Q: What does MACE-MPA-0 (machine-learned potential) give for GdScFe4 [F-43m] (remark: not the ground state)?
A: The bulk modulus is 106 GPa.

Q: What does PBEsol give for ZrHfPb2O6 [I4mm] (-1% isotropic strain within the (110) plane) (remark: doubtful)?
A: The hole mass (harmonic mean over directions) is 0.534 m_e.

Task: estimate the EAM (force field) result for MoTa [Cmmm] (+1.5% isotropic strain within the (100) plane).
Answer: energy relative to the unstrained cell 7.594 meV/atom and mean in-plane stress, positive in tension 4.841 GPa

Q: What does PET-OMat-S (machine-learned potential) give for CsCl-type cobalt monosilicide [Pm-3m] (+3.6% equibiaxial strain in (111), other strain components zero) (remark: without LO-TO splitting)?
A: The top optical phonon is 265 cm⁻¹.
Experiment gives unstrained CoSi (B20 cubic, P213) a highest zone-centre phonon of 423.4 cm⁻¹ (single crystal, 40 K, inelastic neutron scattering).

Task: estimate the PW91 result for Sn2ScKO6 [Amm2] (remark: doubtful: it includes the strain energy of another functional's geometry).
Answer: energy of formation -1.87 eV per atom

Task: estimate the MEAM (force field) result for FePd [Pm-3m] (remark: not the ground state; without LO-TO splitting).
Answer: top optical phonon 244 cm⁻¹

Task: estimate the PET-OMat-S (machine-learned potential) result for Al2YbSb2 [P-3m1].
Answer: lowest optical phonon at the zone centre (negative if imaginary) 80.12 cm⁻¹

Task: estimate the mBJ result for PbAs2S4 [Pnma] (pressure: 1.5 GPa).
Answer: computed band gap 1.09 eV

Q: What does HSEsol give for Bi4AsTe4I [C2/m] (+3% equibiaxial strain in (100), other strain components zero) (remark: doubtful: the step to a band edge, which was taken from another method's bands, may not hold here)?
A: The computed band gap is 0.00 eV.

Task: estimate the MACE-MPA-0 (machine-learned potential) result for Ti2N2O [I4/mmm].
Answer: lowest optical phonon at the zone centre (negative if imaginary) 198.2 cm⁻¹

Q: What does PBE+U give for Sr3LuFeO6 [R-3c]?
A: The largest spin moment on one atom is 4.230 μB.

Task: estimate the rVV10 result for B11 AgZr [P4/nmm].
Answer: energy of formation -0.13 eV per atom

Q: What does PET-MAD-S 1.6 (machine-learned potential) give for indium antimonide [P63/mmc]?
A: The energy relative to the zinc blende structure is 240.4 meV/atom.

Task: estimate the LDA result for iron monosilicide [F-43m] (remark: doubtful: it includes the strain energy of another functional's geometry).
Answer: energy relative to the P213 structure 1401 meV/atom

Task: estimate the PBE result for CSi9 [Cm] (uniaxial strain ∥ [001]: -3.6%).
Answer: density of states within about 0.2 eV of the Fermi level 0.050 states/eV per atom, energy relative to the unstrained cell 15.31 meV/atom and uniaxial stress, positive in tension -7.468 GPa

Task: estimate the PBE0@PBE result for Si2CO6 [C2].
Answer: computed band gap 9.02 eV

Q: What does MACE-MPA-0+D3(BJ) (machine-learned potential) give for cubic double perovskite TaBiBa2O6?
A: The bulk modulus is 139 GPa.

Task: estimate the PBE result for Al4P3As [Cm] (+3.6% equibiaxial strain in (001), other strain components zero).
Answer: lowest optical phonon at the zone centre (negative if imaginary) 99.99 cm⁻¹, mean electronic relative permittivity 8.768 and long-wavelength refractive index (mean over directions) 2.961

Q: What does PET-OMAD-S (machine-learned potential) give for Cu4Au3 [Imm2]?
A: The bulk modulus is 155 GPa.

Q: What does PBE give for GaTi3 [Fm-3m]?
A: The density of states within about 0.2 eV of the Fermi level is 1.129 states/eV per atom, the mean Fermi velocity is 2.190 10⁵ m/s and the spin polarisation near the Fermi level is -8.96 %.

Q: What does r²SCAN0 give for LuYMg8Rb2Sb8 [C2/m] (-1% isotropic strain within the (001) plane)?
A: The computed band gap is 1.61 eV.

Q: What does PBEsol give for cadmium zirconate [R3c] (uniaxial strain ∥ [1-100]: +3%)?
A: The mean electron mass is 0.41 electron masses.

Task: estimate the rev-vdW-DF2 result for hydrogen iodide [Cmc21] (remark: doubtful).
Answer: lattice constant a 6.781 Å

Q: What does HSEsol give for LiV2O5 [Pmmn]?
A: The largest spin moment on one atom is 0.407 μB.

Task: estimate the LDA (VWN) result for TlCu2Se2 [I4/mmm] (-2.4% isotropic strain within the (100) plane).
Answer: density of states within about 0.2 eV of the Fermi level 0.466 states/eV per atom

Task: estimate the SevenNet-l3i5 (machine-learned potential) result for CsCl-type RuTi (uniaxial strain ∥ [001]: +1%).
Answer: volume 14.7 Å³ per atom
When unstrained RuTi (Pm-3m) is measured, the volume is 14.47 Å³/atom (diffraction).

Task: estimate the MACE-MPA-0 (machine-learned potential) result for Al3In3B2N8 [P3m1].
Answer: lowest optical phonon at the zone centre (negative if imaginary) -172.0 cm⁻¹

Task: estimate the PET-OMat-S+D3(BJ) (machine-learned potential) result for W4SeS7 [Cm] (-3.6% isotropic strain within the (100) plane).
Answer: energy relative to the unstrained cell 41.70 meV/atom and mean in-plane stress, positive in tension -11.04 GPa

Q: What does SevenNet-l3i5 (machine-learned potential) give for NaHZnP2O7 [P-1] (uniaxial strain ∥ [100]: -3%)?
A: The energy relative to the unstrained cell is 2.148 meV/atom and the uniaxial stress, positive in tension is -2.068 GPa.

Q: What does r2SCAN give for a sheet of WS2 (+1% biaxial strain in its plane)?
A: The energy relative to the unstrained cell is 3.219 meV/atom and the mean in-plane stress, positive in tension is 1.847 N/m.

Task: estimate the PBEsol result for InScYN3 [I4mm] (+2% equibiaxial strain in (100), other strain components zero).
Answer: lowest optical phonon at the zone centre (negative if imaginary) 26.87 cm⁻¹

Task: estimate the HSE06@PBE result for SnSi3C4 [Amm2] (uniaxial strain ∥ [100]: -1.6%).
Answer: computed band gap 1.49 eV